Calculated properties

Compound, Space group, System, Theory, Remark, Result, expt.
Cd2MnI5Cl, Cm, +1.5% uniaxial strain along [100], LDA+U, -, largest spin moment on one atom 4.551 μB, -
ordered InAs₀.₈Sb₀.₂, "I-4m2, No. 119", -, GFN1-xTB (tight binding), -, volume 29 Å³/atom, -
AgNiSb₂, "P-3m1, No. 164", -, AM05, -, calculated band gap 0.0 eV, -
HfZrV2Si2, I4mm, on the lattice of HfZrNb2Si2, HSE06, -, density of states within about 0.2 eV of the Fermi level 0.413 states/eV per atom, -
VCo₃Al₂, "P4/mmm, No. 123", "+2.4% [001] uniaxial strain, lateral dimensions fixed", PBEsol, -, "density of states within about 0.2 eV of the Fermi level 0.736 states/eV per atom; spin polarisation near the Fermi level 56.15 %; largest spin moment on one atom 0.712 μB; energy relative to the unstrained cell 5.789 meV/atom; uniaxial stress, positive in tension 6.528 GPa", -
GaAl3P2Bi2, R3m, -1.5% biaxial strain in the (0001) plane, HSE06, -, calculated band gap 0.0 eV, -
MnScAlS2Se2, P1, -, r2SCAN, -, volume 26 Å³/atom, -
LiNi₃, "Pm-3m, No. 221", -, PBEsol, -, magnetic moment 0.3 μB/atom, -
rock-salt ZnS, Fm-3m, -, optB88-vdW, -, volume 17 Å³/atom, "ZnS (10-layer polytype, P63mc): volume 19.76 Å³/atom (diffraction)"
ZrGa₂, "P6/mmm, No. 191", +3% shear deformation between [0001] and [11-20], SOGGA, -, lowest optical phonon at the zone centre (negative if imaginary) 42.46 cm⁻¹, -
ordered SrPdAuSi₀.₅Ge₁.₅, "C2, No. 5", -, vdW-DF, -, calculated band gap 0.0 eV, -
Zr₄FeNi, "I422, No. 97", -, vdW-DF3-opt2, -, volume 18 Å³/atom, -
GaAlBAs₃, "P3m1, No. 156", -, r2SCAN, -, lattice constant a 3.808 Å; lattice constant c 9.463 Å; density 4.642 g/cm³; mean distance to the nearest neighbour 2.269 Å; shortest distance from Al to its first shell of neighbours 2.387 Å; longest distance from Al to its first shell of neighbours 2.436 Å, -
Ca₂Hf₃O₈, "C2/m, No. 12", +2.25% shear deformation between [100] and [010], r2SCAN, without LO-TO splitting, highest zone-center phonon 661 cm-1, -
VGe₂, "I4/mmm, No. 139", -, PBEsol, without LO-TO splitting, highest zone-center phonon 245 cm-1, -
ordered Hf₀.₂₅Zr₀.₇₅P, "Pm-3m, No. 221", -, r2SCAN, -, volume 18 Å³/atom, -
V₆B₃C, "Amm2, No. 38", -, r2SCAN+SOC, -, density of states within about 0.2 eV of the Fermi level 0.295 states/eV per atom, -
MgZnO2, P-3m1, -, PBE0, -, calculated smallest direct gap 4.444 eV, "MgZnO2 (alloy, P63mc): band gap 4.5 eV (film)"
LiAgPb₂I₆, "R3, No. 146", P = 4 GPa, r2SCAN, without LO-TO splitting, highest zone-center phonon 258 cm-1, -
Ga2Al3P5, Cm, -, optPBE-vdW, -, volume 21 Å³/atom, -
InB3As4, P-4m2, -, RPA@r2SCAN, doubtful: it includes the strain energy of another functional's geometry, formation energy 0.0 eV/atom, -
ordered Ga₀.₄Al₀.₆As, "Cm, No. 8", -, GFN1-xTB (tight binding), -, volume 23 Å³/atom, -
In₅GaAs₃P₃, "P3m1, No. 156", -, r2SCAN0, -, calculated band gap 1.6 eV, -
Sr₃AlIn₂, "P4/mmm, No. 123", -, HSE06, -, volume 33 Å³/atom, -